CrFe2Al (space group P4/mmm, no. 123) | PBEsol | D(E) averaged from about 0.2 eV below to about 0.2 eV above EF: 1.157 states/eV per atom | average electron speed at the Fermi level: 1.923 10⁵ m/s | maximum local spin moment: 0.000 Bohr magnetons
CsSc2F7 (space group Cmmm) | DD-r2SCANH | theoretical largest eigenvalue gap in the neighborhood of the Fermi level: 11.11 eV | theoretical HOMO-LUMO gap: 11.11 eV
InSe, nanosheet | PBEsol | IP: 6.02 eV
NbMnRuAl (space group F-43m, no. 216) | PBEsol | lattice parameter along the a axis: 6.036 Å | volumetric mass density: 8.332 g/cm³ | mean distance to the closest neighbouring atom: 2.614 Å | average distance between Al and its 8 nearest neighbours: 2.614 Å
YScAuAg (space group F-43m, no. 216), O_i^{×}, 32-site supercell | r2SCAN+D3(BJ)-ATM | D(E) averaged from about 0.4 eV below to about 0.4 eV above EF: 0.642 states/eV per atom
A15 Nb3Rh, Li_Rh, 1 out of 8 | HSE06 | ΔE_sub: 3.33 eV
alpha-rubidium azide, potassium on the rubidium site, on 1 of 8 sublattice sites | HSE06 | ΔE_sub: 0.01 eV
Sr2SnO4 (space group Cmce, no. 64), Ir_Sn, 1 out of 4 | PBEsol (remark: doubtful) | theoretical largest eigenvalue gap in the neighborhood of the Fermi level: 1.374 eV; vs lab value: undoped Sr2SnO4 (Cmce): optical gap 4.6 eV (roughly, at an unstated temperature, by optical absorption)
CoSn4(110) slab (space group Ccce, no. 68), 8.2 Å slab | PBEsol | surface formation energy: 0.77 J/m^2
KIO2F2 (space group Pca21), (100) surface, 4.1 Å film | mBEEF (remark: doubtful: it includes the strain energy of another functional's geometry) | surface formation energy: 0.21 J/m^2
CdAl4As4Se (space group Cm, no. 8) | HSE06 | harmonic mean of the directional hole effective masses: 0.312 m_e | median photon energy hν for optical transitions: 5.153 eV
InGaPSb (space group I2_12_12_1, no. 24) | HISS+SOC | theoretical largest eigenvalue gap in the neighborhood of the Fermi level: 1.174 eV | theoretical HOMO-LUMO gap: 1.174 eV
ZrAgIn2 (space group P4/mmm), Hf substituting for Zr, 1 in 8 | PBEsol | D(E) averaged from about 0.4 eV below to about 0.4 eV above EF: 0.391 states/eV per atom
SrBi2O6 (space group P-31m, no. 162), vanadium at the Bi position, 1 out of 6 | SCAN+rVV10 (remark: doubtful: it includes the strain energy of another functional's geometry) | ΔE_sub: -5.56 eV
Ta2Co6B(111) slab (space group Fm-3m, no. 225), 16.9 Å slab | PBEsol | net spin moment: 0.14 Bohr magnetons per atom
chalcopyrite AgInSe2(110) slab (space group I-42d, no. 122), 8.6 Å slab | PBEsol | surface formation energy: 0.33 J/m^2